crystal  space group  case  theory  remark  result  lab value
CeNF  R-3m  on the lattice of ThNF  HSE06  -  mean nearest-neighbour distance 2.287 Å; average nearest-neighbor distance at the 8-coordinate Ce site 2.489 Å  -
dimagnesium silicate (Mg₂SiO₄)  P3̄m1, no. 164  -  SOGGA  -  V/N 10.4 A^3/atom  Mg2SiO4 (Pnma): volume 10.37 Å³/atom (295 K, diffraction)
potassium tantalum oxide (KTaO₃)  Pm3̄m, no. 221  relaxed from Pm-3m  SevenNet-0+D3(BJ) (machine-learned potential)  -  polycrystalline longitudinal elastic wave velocity v_l 7.075 km s⁻¹; shear sound speed (polycrystalline) 4.102 km s⁻¹; Debye temperature from elastic constants 578.1 K  Debye temperature 594 K (cubic perovskite, from elastic constants, low-temperature limit)
In₄Se₈Sn  R3m, no. 160  uniaxially strained by +1.5% along [11̄00]  GGA-PBEsol  -  V/N 27.0 A^3/atom  -
Cu₃Mg₄Ru  P4/mmm, no. 123  -  PET-OMat-S (machine-learned potential)  without LO-TO splitting  highest phonon wavenumber at q = 0 (without LO–TO splitting) 286 cm⁻¹  -
Ag₂Bi₄Mg₂Sr₃  P3̄m1, no. 164  ε_biax = +2.4% in the (0001) plane  PET-OMat-S (machine-learned potential)  -  strain-induced change in total energy 8.914 meV atom⁻¹; average in-plane normal stress (+ tensile, − compressive) 1.793 GPa  -
IrSb  P63mc  -  GGA-PBEsol  -  lowest zone-center optical phonon frequency (negative if imaginary) 15.34 cm⁻¹  -
Ge₂H₈N₂  P2₁/c, no. 14  -  rVV10  -  V/N 10.7 A^3/atom  -
K2N2Cl  C2/m  +0.75% uniaxial strain along [100]  r²SCAN  -  V/N 23.5 A^3/atom  -
KScS2  P63/mmc  -  MACE-MPA-0 (machine-learned potential)  -  polycrystalline shear modulus in the Voigt-Reuss-Hill approximation 28.73 GPa; Hill-averaged Young's modulus 71.82 GPa; elastic constant C11 91.13 GPa; elastic constant C12 31.78 GPa; elastic constant C13 23.74 GPa; elastic constant C33 89.91 GPa  -
HfTa2S2Se4  P3m1  +3% biaxial strain in the (0001) plane  rev-vdW-DF2  -  V/N 23.8 A^3/atom  -
Fe₅Pt  C2/m, no. 12  without spin polarization  r²SCAN  -  density of states within about 0.2 eV of the Fermi energy 1.482 states/eV per atom; relative energy vs. the run started from ferromagnetic order 964.1 meV per Fe atom  -
AlAs₇Ga₂In₄  C2, no. 5  ε_biax = -1.6% in the (001) plane  GGA-PBEsol  -  V/N 25.3 A^3/atom  -
Ru2SiGe  P21  -  GGA-PBEsol  -  calculated band gap 0.15 eV  RuSi0.5Ge0.5 (alloy, P213): band gap 0.2 eV (electrical transport)
B₄CrTaTi₄  P3m1, no. 156  cell parameters taken from Ti₄TaCrC₄  GGA-PBEsol  -  total magnetic moment per atom 0.11 μB/atom  -
FeO₆Pb₂Zr  Fm3̄m, no. 225  cell parameters taken from TiFePb₂O₆  GGA-PBEsol  -  total magnetic moment per atom 0.20 μB/atom  -